GGA-PBEsol predicts that cubic CdTe (under 1.5 GPa pressure) (remark: without LO-TO splitting) has an ω$_{max}$(Γ) of 150 cm⁻¹. Experimentally, CdTe (F-43m) at ambient pressure has a highest zone-centre phonon of 141 cm⁻¹ (Raman scattering). GGA-PBEsol predicts that InBN$_2$ (space group P$\bar{4}$m2) (remark: without LO-TO splitting) has an ω$_{max}$(Γ) of 881 cm⁻¹. DFT-LDA predicts that rock-salt BaO (space group Fm$\bar{3}$m) (under 3 GPa pressure) (remark: without LO-TO splitting) has an ω$_{max}$(Γ) of 125 cm⁻¹. In the lab, BaO (Fm-3m) at ambient pressure shows a highest zone-centre phonon of 146 cm⁻¹ (infrared TO mode). PET-OMAD-S (machine-learned potential) gives ScCo2Si2 (space group I4/mmm) (remark: without LO-TO splitting) an ω$_{max}$(Γ) of 493 cm⁻¹. PET-OMat-S (machine-learned potential) gives HfTa2C3 (space group P-3m1) (remark: without LO-TO splitting) an ω$_{max}$(Γ) of 632 cm⁻¹. GGA-PBEsol gives ordered InP$_{0.75}$As$_{0.25}$ (space group P$\bar{4}$m2) (remark: without LO-TO splitting) an ω$_{max}$(Γ) of 321 cm⁻¹. GGA-PBEsol predicts that ordered GaSb$_{0.25}$As$_{0.75}$ (space group P$\bar{4}$3m) (remark: without LO-TO splitting) has an ω$_{max}$(Γ) of 249 cm⁻¹. GGA-PBEsol gives Mo$_2$TaN$_3$ (space group P$\bar{6}$2m) (remark: without LO-TO splitting) an ω$_{max}$(Γ) of 603 cm⁻¹. GGA-PBEsol predicts that B4 ZnO ((0001) plane strained biaxially by +0.75%) (remark: without LO-TO splitting) has an ω$_{max}$(Γ) of 527 cm⁻¹. In the lab, unstrained ZnO (P63mc) shows a highest zone-centre phonon of 551.7 cm⁻¹ (single crystal, 10 K, inelastic neutron scattering). GGA-PBEsol predicts that CaCd2As2 (space group P-3m1) (remark: without LO-TO splitting) has an ω$_{max}$(Γ) of 185 cm⁻¹. GGA-PBEsol gives 3C-SiC (space group F-43m) (remark: without LO-TO splitting) an ω$_{max}$(Γ) of 789 cm⁻¹. In experiments on it, the highest zone-centre phonon is 797.5 cm⁻¹ (3C (zinc blende), 292 K, FTIR reflectance). GGA-PBE predicts that Sn$_3$Au (space group Pm$\bar{3}$m) (remark: without LO-TO splitting) has an ω$_{max}$(Γ) of 109 cm⁻¹. GGA-PBEsol gives zinc-blende GaAs (under 2 GPa pressure) (remark: without LO-TO splitting) an ω$_{max}$(Γ) of 277 cm⁻¹. Experimentally, GaAs (F-43m) at ambient pressure has a highest zone-centre phonon of 269 cm⁻¹ (far-infrared ellipsometry). PET-OMAD-S (machine-learned potential) gives Al$_3$Ta (space group P4/mmm) (remark: without LO-TO splitting) an ω$_{max}$(Γ) of 324 cm⁻¹. GGA-PBEsol predicts that antifluorite K$_2$Se (under 2 GPa pressure) (remark: without LO-TO splitting) has an ω$_{max}$(Γ) of 148 cm⁻¹. PET-OMat-S (machine-learned potential) gives ZnCd$_2$SeTe$_2$ (space group I$\bar{4}$m2) (remark: without LO-TO splitting) an ω$_{max}$(Γ) of 178 cm⁻¹.